## Hf5Ti2C3N4 (space group R3m)
TM results
remark: doubtful: the average over energy may be far from the value at the Fermi level itself, and can even change the other way
DOS near EF (about ±0.4 eV): 0.275 states/eV per atom

## Zr7C2N5 (space group C2/m), neutral Zr vacancy (site 3 of 4), 42-atom cell, from the pure elements
PBEsol results
ΔEf: 6.33 eV

## La2Pt3Sn (space group P6_3/mmc), neutral platinum antisite on the tin site, 36-atom supercell, elemental reference states
PBEsol results
ΔEf: 0.30 eV

## AgCdGaTe3 (space group Cm), (010) surface, 4.4 Å film
r²SCAN+D3(BJ) results
calculated band gap: 2.09 eV

## Na5H4F (space group R-3m)
r2SCAN results
calculated maximum bandgap in the neighbourhood of the Fermi energy: 4.224 eV
calculated energy gap between occupied and unoccupied states: 4.224 eV

## MgScNi (space group P31m)
HSE06 results
DOS near EF (about ±0.4 eV): 0.632 states/eV per atom

## K2AuCoO4 (space group Pm), nickel atom occupying a cobalt lattice site, substituted fraction x = 1/4
PBEsol results
net μ_spin per cell: 7 μB
highest spin moment of any atom: 1.504 μB

## Al4In2PSb5 (space group Aem2)
N12-SX results
calculated band gap: 1.39 eV

## BaAuSn3 (space group I4mm)
PET-MAD-S 1.6 (machine-learned potential) results
atomic volume: 28.7 Å^3/atom
lab value: volume = 27.75 Å³/atom (293 K, diffraction)

## ilmenite LiNbO3, yttrium atom occupying a niobium lattice site, substituted fraction x = 1/8
GW (G0W0@r²SCAN) results
calculated maximum bandgap in the neighbourhood of the Fermi energy: 5.687 eV
calculated energy gap between occupied and unoccupied states: 5.687 eV
lab value: undoped LiNbO3 (R3c): band gap = 3.76 eV (powder, diffuse reflectance)

## Y2VIr3 (space group R-3m), neutral yttrium-site vacancy, 24-atom supercell
r2SCAN results
mean outward NN displacement Δr around the defect: -0.043 Å
maximum atomic displacement in the host lattice: 0.614 Å

## SrAl4O7 (space group C2/c), calcium atom occupying a strontium lattice site, substituted fraction x = 1/4
N12 results
remark: doubtful: it includes the strain energy of another functional's geometry
ΔE_sub: 0.13 eV